First-principles data

We ran DFT-LDA on AlIn3As4 in No. 8 and found that its energy of formation is -0.25 eV/atom. We ran SevenNet-0+D3(BJ) (machine-learned potential) on Sc2Cd3SnO8 in No. 8 and found that its lowest optical phonon at the zone centre (negative if imaginary) is 35.78 cm⁻¹. We ran GFN1-xTB (tight binding) on HfTi3O8 in No. 12 (+1.5% uniaxial strain along [001]) (remark: doubtful) and found that its mean electron mass is 1.31 m_e. When Na3AuBr4 in No. 139 is calculated with DFT (PBE), the hole mass (harmonic mean over directions) is 0.558 m_e. We ran rigid-ion Morse (force field) on cubic BaZrO3 (+2% uniaxial strain along [111], other dimensions held) and found that its energy relative to the unstrained cell is 5.196 meV/atom and its uniaxial stress, positive in tension is 5.545 GPa. We ran PET-OMat-S (machine-learned potential) on zinc-blende SiGe in No. 216 and found that its shear modulus (Hill average) is 53.24 GPa, its Young's modulus (Hill average) is 128.3 GPa, its elastic constant C11 is 125.0 GPa, its elastic constant C12 is 46.09 GPa, its elastic constant C44 is 65.08 GPa and its Poisson's ratio (Hill average) is 0.205. We ran AM05 on Ca2AuN in No. 225 (at 7.5 GPa) (remark: doubtful: the gap is so narrow that the bands may be inverted) and found that its mean electron mass is 0.13 m_e. We ran DFT (PBE) on BaMnSe2 in No. 166 (at 6 GPa) (remark: doubtful) and found that its density of states within about 0.2 eV of the Fermi level is 0.104 states/eV per atom and its spin polarisation near the Fermi level is 27.08 %. We ran DFT (PBE) on Cd6SeSTe4 in No. 143 (-1.2% uniaxial strain along [1-100]) and found that its mean electron mass is 0.06 m_e. When CoNiGe2 in No. 25 (on the lattice of CoNiSn2) is calculated with DFT (PBEsol), the density of states within about 0.2 eV of the Fermi level is 0.683 states/eV per atom, the mean Fermi velocity is 2.440 10⁵ m/s, the spin polarisation near the Fermi level is -56.41 % and the largest spin moment on one atom is 0.753 μB. We ran DFT (PBEsol) on Nb2CoCuSn2 in No. 156 (+3% uniaxial strain along [1-100]) and found that its density of states within about 0.2 eV of the Fermi level is 0.821 states/eV per atom, its energy relative to the unstrained cell is 5.329 meV/atom and its uniaxial stress, positive in tension is 3.040 GPa. When Co in No. 225 (spins alternating (001) planes) is calculated with r2SCAN meta-GGA, the density of states within about 0.4 eV of the Fermi level is 1.107 states/eV per atom, the largest spin moment on one atom is 1.889 μB and the energy relative to the ferromagnetic start is 334.7 meV per Co atom. When Co (cubic close-packed (fcc), nanocrystalline, Fm-3m) is measured, the ordered moment is 1.8 μB (film, 21.6 nm, for Co, 300 K, SQUID magnetometry). When B2 AlNi in Pm-3m is calculated with PET-MAD-S 1.6 (machine-learned potential), the volume is 11.7 Å³/atom. Experiment gives it a volume of 11.96 Å³/atom (diffraction). We ran DFT (PBEsol) on Cs4HfGeCl12 in No. 166 and found that its volume is 30.2 Å³/atom. When MgMnTe2 in No. 156 is calculated with DFT (PBEsol), the lattice constant a is 4.504 Å, the lattice constant c is 21.84 Å, the density is 4.342 g/cm³ and the mean distance to the nearest neighbour is 2.729 Å. When Pt4Ge3Si3 in No. 6 is calculated with DFT (PBEsol), the shortest distance from Ge to its first shell of neighbours is 2.416 Å and the longest distance from Ge to its first shell of neighbours is 2.903 Å.